| compound | symmetry | case | functional | remark | result | observed |
|---|---|---|---|---|---|---|
| Li2ZnSnSeTe3 | Cm | - | HISS | - | computed min. direct gap 1.706 eV | - |
| Mg7S2Se3Te2 | R3m | - | HSE12s | - | computed min. direct gap 2.264 eV; hole eff. mass (directional harmonic avg.) 0.497 m_e | - |
| FePTe | P21/c | - | GW (G0W0@HSE06) | - | computed min. direct gap 1.790 eV | - |
| wurtzite GaAs | P63mc | -3% biaxial strain in the (11-20) plane | HSE06 hybrid DFT | - | computed min. direct gap 1.081 eV; E_strained − E_unstrained 21.20 meV per atom; average in-plane stress (tensile positive) -5.025 GPa | unstrained GaAs (sphalerite, F-43m): band gap = 1.43 eV (at Γ) |
| C40 CrSi2 | P6222 | at 15 GPa | HSE06 hybrid DFT | - | computed min. direct gap 1.544 eV | CrSi2 (P6222) at ambient pressure: smallest direct gap = 0.67 eV (optical absorption) |
| K2HgBr3Cl | Cm | - | EV93 | - | computed min. direct gap 2.775 eV | - |
| RbBaSrO6Br | R3m | - | DD-r2SCANH | - | computed min. direct gap 4.485 eV | - |
| GaN | R3m | biaxial ε_∥ = -1.6%, (0001) plane | DD-PBE0 | - | computed min. direct gap 3.361 eV | unstrained GaN (wurtzite, P63mc): band gap = 3.4 eV (optical) |
| InGa5Sb6 | P3m1 | biaxial ε_∥ = -1%, (10-10) plane | r2SCAN+D3(BJ) | doubtful: the gap is so narrow that the bands may be crossed or inverted | computed min. direct gap 0.061 eV | - |
| BaSrAg2S2Se | Cm | - | HLE17 | - | computed min. direct gap 1.903 eV | - |
| ScIn3AlN5 | R3m | +3% uniaxial strain along [1-100], other dimensions held | r2SCAN meta-GGA | - | computed min. direct gap 0.711 eV | - |
| HI | Cmc21 | at 1 GPa | HSE06+D3 | - | computed min. direct gap 4.877 eV | - |